ordered MoS₁.₅Se₀.₅ [P3m1], +1.2% uniaxial strain along [11-20]
functional: PBE0@PBE
calculated minimum direct band gap: 2.564 eV

tetragonal LaOCl [P4/nmm]
functional: GW (G₀W₀@PBEsol)
calculated minimum direct band gap: 6.990 eV

TiO₂ [P3₁21]
functional: GW (G₀W₀@PBE)
calculated minimum direct band gap: 5.686 eV
measured: TiO2 (anatase, I41/amd): smallest direct gap = 3.98 eV (experiment quoted from earlier work)

Sb₂O₃ [Pccn]
functional: HSE03
calculated minimum direct band gap: 2.605 eV
measured: optical gap = 3.3 eV (orthorhombic)

Zr₃LaSrLiO₉ [P3m1]
functional: PBEsol
calculated minimum direct band gap: 3.320 eV

vacancy-ordered double perovskite HfRb₂Cl₆
functional: PBE
calculated minimum direct band gap: 4.174 eV

SnSi₅ [P3m1], +1% biaxial strain in the (0001) plane, other dimensions held
functional: PBE0
calculated minimum direct band gap: 1.608 eV

ordered In₀.₅Al₀.₅P₀.₅As₀.₅ [Pmm2], -3% biaxial strain in the (001) plane
functional: PBE
calculated minimum direct band gap: 0.955 eV

phenacite-type Ge₃N₄, +0.8% uniaxial strain along [0001]
functional: HSE06@PBE
calculated minimum direct band gap: 3.230 eV

ellisite (Tl₃AsS₃)
functional: r²SCAN
calculated minimum direct band gap: 1.409 eV

AlB2N2P [Cm], -0.5% biaxial strain in the (001) plane
functional: r2SCAN+D3(BJ)
calculated minimum direct band gap: 1.465 eV

Zn₂PI [P3m1]
functional: HSE06@PBE
calculated minimum direct band gap: 1.731 eV